Computed values

With PET-OMat-S (machine-learned potential), we obtain for Ni5Au [P4/mmm] (remark: without LO-TO splitting) a top optical phonon of 268 cm⁻¹.
Calculations on K2IBr3 [C2/m] with PET-OMAD-S (machine-learned potential) yield a shear modulus (Hill average) of 2.27 GPa, a Young's modulus (Hill average) of 6.28 GPa, a highest zone-centre vibration of the computed cell of 186.9 cm⁻¹, an energy of mixing from KBr2 and KI2 in the C2/m structure of -66.78 meV/atom, a Poisson's ratio (Hill average) of 0.383 and a longitudinal speed of sound in a polycrystal of 1.969 km/s.
With GGA-PBEsol, we obtain for A15 Nb₃Ir a density of states within about 0.2 eV of the Fermi level of 0.685 states/eV per atom, a shear modulus (Hill average) of 109.2 GPa, a Young's modulus (Hill average) of 284.6 GPa, an elastic constant C11 of 456.1 GPa, an elastic constant C12 of 133.3 GPa and an elastic constant C44 of 83.65 GPa.
With HSE, we obtain for LiClF [I4/mmm] a density of 2.213 g/cm³, a mean distance to the nearest neighbour of 1.896 Å, a lattice constant a of 3.140 Å, a lattice constant c of 18.69 Å and a mean distance from the Li site to its 5 nearest neighbours of 2.149 Å.
With r2SCAN+D3(BJ), we obtain for Nb₂W₂O₁₁ [R3̄m, No. 166] (remark: doubtful) a hole mass (harmonic mean over directions) of 2.444 m_e.
Calculations on Mg4YSc3Ir2 [Amm2] (-2.25% biaxial strain in the (010) plane, other dimensions held) with HSE yield a density of states within about 0.2 eV of the Fermi level of 0.307 states/eV per atom, an energy relative to the unstrained cell of 9.412 meV/atom and a mean in-plane stress, positive in tension of -3.220 GPa.
Calculations on Y2ScInO [P4/mmm] with optB88-vdW yield a theoretical band gap of 0.00 eV.
With MACE-MPA-0 (machine-learned potential), we obtain for ZrAgAu₄ [F4̄3m, No. 216] a longitudinal speed of sound in a polycrystal of 3.531 km/s, a transverse speed of sound in a polycrystal of 1.553 km/s and an elastic Debye temperature of 195.2 K.
With r2SCAN+D3(BJ), we obtain for 2H-TaSe2 [P63/mmc] (-1.6% uniaxial strain along [1-100]) a volume of 22.1 Å³ per atom. Experiment gives unstrained TaSe2 (P63/mmc) a volume of 21.58 Å³/atom (diffraction).
Calculations on Al₅P₄Sb [I4̄, No. 82] with MGGAC yield a hole mass (harmonic mean over directions) of 0.454 m_e.
Calculations on PbGe [Pmm2, No. 25] with r²SCAN yield a volume of 31.9 Å³ per atom.
With optB88-vdW, we obtain for Sc₄Se₅S [Pm, No. 6] (remark: doubtful: it includes the strain energy of another functional's geometry) an energy of mixing from Sc2Se3 and Sc2S3 in the P21/m structure of 0.063 meV/atom.
Calculations on AuCuSb₂Se₄ [I4̄, No. 82] with HSE yield a theoretical smallest direct gap of 1.008 eV.
With LDA, we obtain for CsBr₂ [C2/m, No. 12] a volume of 39.7 Å³ per atom.
With MACE-MPA-0 (machine-learned potential), we obtain for Nb₃V [Cmcm, No. 63] a lowest optical phonon at the zone centre (negative if imaginary) of 103.2 cm⁻¹.
Calculations on LaCo₂Sb₂ [Fmmm, No. 69] with r²SCAN yield a net moment of 0.39 μB per atom.
Calculations on AlSb (aluminum antimonide) [P6₃/mmc, No. 194] ((0001) in-plane biaxial strain of +2%, no out-of-plane cell relaxation) with MACE-MPA-0 (machine-learned potential) yield a lowest optical phonon at the zone centre (negative if imaginary) of 71.31 cm⁻¹.
Calculations on MgS2 [Pnnm] with SCAN0 yield a theoretical band gap of 4.06 eV.
Calculations on full-Heusler ZrNi₂In with LAK yield a volume of 16.2 Å³ per atom.
With r2SCAN+D4, we obtain for CaCdZn2S4 [Amm2] (-1.5% uniaxial strain along [100]) a mean electronic relative permittivity of 5.025 and a long-wavelength refractive index (mean over directions) of 2.242.
Calculations on WMoSn [I4/mmm, No. 139] (P = 1.5 GPa) with HSE yield a theoretical band gap of 0.00 eV.
With PET-OMat-S (machine-learned potential), we obtain for RuSbAs [Pmn2₁, No. 31] (in the NiSbAs lattice) a lowest optical phonon at the zone centre (negative if imaginary) of 73.49 cm⁻¹.
With r²SCAN, we obtain for MoPd₃Zn₂ [P4/mmm, No. 123] a density of states within about 0.2 eV of the Fermi level of 0.464 states/eV per atom, a Drude plasma energy (mean over directions) of 5.282 eV, a Drude plasma energy (in the basal plane) of 5.444 eV, a Drude plasma energy (along c) of 4.941 eV, a resistivity times mean free path, ρλ (mean over directions) of 11.53 10⁻¹⁶ Ω m² and a resistivity times mean free path, ρλ (in the basal plane) of 10.60 10⁻¹⁶ Ω m².
With PET-OMAD-S (machine-learned potential), we obtain for Cu₃AsS₄ [P4̄3m, No. 215] an energy of formation of -0.23 eV per atom. In the lab, Cu3AsS4 (phase not stated) shows a formation enthalpy of -172.2 kJ/mol (298 K, EMF).
With PET-MAD-S 1.6 (machine-learned potential), we obtain for CuGa₃Bi₂Te₂ [P4̄m2, No. 115] a bulk modulus of 46 GPa.
Calculations on Cu3In2Ge [P6/mmm] with GGA-PBEsol (remark: without LO-TO splitting) yield a top optical phonon of 238 cm⁻¹.
Calculations on Ag₃Zn [P6₃/mmc, No. 194] with GGA-PBEsol yield a resistivity at 300 K of 4.6 μΩ cm.
Calculations on Ba₆Sr₂CaZn₃ [Cmm2, No. 35] with HSE yield a bulk modulus of 13 GPa.
With r²SCAN, we obtain for YAl₂InO₆ [R3̄, No. 148] an energy of formation of -2.91 eV per atom.
Calculations on Zn₂Ga₂O₅ [R3m, No. 160] (+3% (101̄0) biaxial strain) with MACE-MPA-0 (machine-learned potential) yield a volume of 11.7 Å³ per atom.
With PET-OMat-S (machine-learned potential), we obtain for Zr₄Nb₄Sn₃Ge [Amm2, No. 38] a shear modulus (Hill average) of 45.35 GPa, a Young's modulus (Hill average) of 121.6 GPa, a highest zone-centre vibration of the computed cell of 248.4 cm⁻¹, a Poisson's ratio (Hill average) of 0.341, a longitudinal speed of sound in a polycrystal of 4.925 km/s and a transverse speed of sound in a polycrystal of 2.420 km/s.
With PET-OMat-S (machine-learned potential), we obtain for YScPdAg [Amm2, No. 38] a volume of 21.8 Å³ per atom.